DFT results

| formula | space group | system | functional | remark | result | lab value |
|---|---|---|---|---|---|---|
| GaAu11La | C2/m, monoclinic | - | r2SCAN meta-GGA | - | crystal density 15.89 g/cm^3; ΔE vs. competing phases 19 meV atom⁻¹; crystal binding energy relative to isolated atoms 3.67 eV per atom; electronic density of states at the Fermi level N(EF) 0.29 per eV per atom | - |
| SnHgAg2Se2S2 | C2, monoclinic | - | HSE06+D3 | - | theoretical lowest direct bandgap 0.77 eV; theoretical fundamental gap including spin–orbit effects 0.74 eV; crystal density 6.23 g/cm^3; ΔE vs. competing phases 30 meV atom⁻¹ | - |
| zircon-type cerium(IV) orthosilicate | - | - | HSE06 hybrid DFT | - | mean atomic volume 12.5 A^3/atom | volume 12.49 Å³/atom (diffraction) |
| Hf3C2O | C2/m, monoclinic | (2 0 -3) slab | GGA-PBEsol | - | surface energy per unit area 2.05 J/m^2 | - |
| In2Li2SiSe6 | Cc, monoclinic | - | r2SCAN meta-GGA | - | magnetic moment 0.00 μ_B/atom | - |
| ErNiAl2 | Cmcm | - | r2SCAN meta-GGA | - | mean formation energy of a set of vacancies 2.20 eV | - |
| Au2GaAlSe4 | I-4 | - | r2SCAN+rVV10 | - | formation enthalpy -0.44 eV per atom | - |
| 2H beta-cuprous thiocyanate | - | B_C center | derived from HSE06, and from the study of a defect (r2SCAN, against HSE06's band edges) | - | ΔE between dopant acceptor level EA and nearest band edge 0.85 eV | - |
| KCu2S3 | Cmcm | (010) surface | r2SCAN meta-GGA | - | electron work function 3.02 eV | - |
| Ga3Cu3Te4Se2 | C2, monoclinic | - | r2SCAN meta-GGA | - | clamped-ion permittivity ε∞ computed with the r2SCAN functional 11.02 | - |
| Ga2Be3Nb3 | Cmcm, orthorhombic | (0 0 1) slab | r2SCAN meta-GGA | on (001), O next to Be, H to Nb | r2SCAN H2O* dissociation barrier 0.33 eV; r2SCAN saddle-point energy for H2O dissociation -0.663 eV | - |
| Sr6CdHfB6O18 | R-3, rhombohedral | - | HSE06 hybrid DFT | - | theoretical lowest direct bandgap 6.09 eV; theoretical fundamental gap including spin–orbit effects 6.01 eV | - |
| BiMoO4 | P21/c | - | HSE06 hybrid DFT | - | theoretical E_gap 1.39 eV | - |
| CdAsP | I212121, orthorhombic | (0 1 0) slab | r2SCAN meta-GGA | - | surface energy per unit area 0.60 J/m^2 | - |
| Sc2TaN3 | Pnma | - | r2SCAN+rVV10 | 94% if the elements aren't told apart | surface area fraction of the dominant form on the equilibrium crystal shape 58 % | - |
| Ga11ZnHf4 | P4mm, tetragonal | - | r2SCAN meta-GGA | - | theoretical E_gap 0.00 eV | - |
| stannite GaZn2CuS4 | - | - | derived from a search for surface states (r2SCAN+rVV10) | may differ on a face or cut of like energy | fraction of the bulk semilocal band gap retained at the surface 99 % | - |
| cubic perovskite BaMoO3 | Pm-3m | - | r2SCAN+rVV10 | - | formation enthalpy -2.72 eV per atom | formation enthalpy -1227 kJ/mol (give or take 0.031, at 298 K, by bomb calorimetry and emf) |
| RhHf7P16O56 | P1, triclinic | - | r2SCAN meta-GGA | the magnetic order is undecided | magnetic moment 0.01 μ_B/atom | - |
| AlSc2B2 | Cmmm, orthorhombic | - | r2SCAN meta-GGA | - | mean atomic volume 13.5 A^3/atom | - |
| Cs2K2Au | P4/mmm | - | r2SCAN meta-GGA | - | crystal elongation from the Wulff construction 1; flatness of the equilibrium crystal shape 1; surface area fraction of the dominant form on the equilibrium crystal shape 40 % | - |
| MnSeO3 (manganese(II) selenite) | Pnma, orthorhombic | (1 1 0) slab | r2SCAN+rVV10 | - | surface energy per unit area 0.63 J/m^2 | - |
| alpha-quartz-type GaAsO4 | P3121 | - | r2SCAN meta-GGA | - | crystal density 4.20 g/cm^3; ΔE vs. competing phases -60 meV atom⁻¹; crystal binding energy relative to isolated atoms 4.50 eV per atom | density 4.2 g/cm³ (hexagonal) |
| Ru3Sr4O10 | Cmce, orthorhombic | - | r2SCAN meta-GGA | the magnetic order is undecided | maximum on-site magnetic moment 1.19 Bohr magnetons; μ0M 0.32 T; absolute value of the spin polarization at EF 100 %; E(lowest non-FM order) − E(FM) 1 meV per magnetic atom | - |
| CuRh2Sb | Fm-3m, cubic | - | r2SCAN+rVV10 | the magnetic order is undecided | maximum on-site magnetic moment 0.10 Bohr magnetons; μ0M 0.04 T; absolute value of the spin polarization at EF 27 %; E(lowest non-FM order) − E(FM) 1 meV per magnetic atom | - |
| HgMgTe2 | R3m, rhombohedral | neutral V_Mg center | r2SCAN+rVV10 | - | change in total cell magnetization due to one vacancy 0.00 Bohr magnetons | - |
| CuBiAg2O4 | P1, triclinic | (-1 1 1) slab | r2SCAN meta-GGA | - | surface energy per unit area 0.57 J/m^2 | - |
| Zr3Tl2Te6 | C2/m, monoclinic | neutral V_Zr center, Zr-rich | r2SCAN+rVV10 | - | formation energy 1.92 eV | - |
| Be2HgS3 | Fdd2, orthorhombic | - | r2SCAN+rVV10 | - | DOS effective mass of electrons mde 0.37 mₑ; valence-band DOS effective mass 1.73 mₑ; smallest vertical gap to the next band up among states near the conduction band edge 0.32 eV; smallest principal value of the conduction-band effective mass tensor 0.26 mₑ; m*e along the heaviest axis 0.50 mₑ; abs(Ec↑ − Ec↓) 0.00 eV | - |
| Ni3Sr4O9 | P321, trigonal | - | r2SCAN+U | - | formation enthalpy -2.10 eV per atom | - |
| GaTi6C | R-3, rhombohedral | - | r2SCAN meta-GGA | - | K0 128 GPa | - |
| Rb4TlSbCl12 | P4/mmm | (101) surface | r2SCAN+rVV10 | - | ionisation potential from a semi-local functional 6.54 eV; electron affinity (semilocal DFT) 5.44 eV | - |